Calculated properties

| Crystal | Space group | experiment | Theory | Result |
|---|---|---|---|---|
| TbFeO3 | Pnma | formation enthalpy = -1384 kJ/mol (compiled experimental thermochemistry) | HSEsol | ΔEf -2.85 eV atom⁻¹ |
| LiBaB9O15 | R-3c, rhombohedral | a = 10.982, c = 17.067 Å (diffraction) | r2SCAN meta-GGA | unit-cell edge length a 11.022 Å; c-axis lattice parameter 17.059 Å |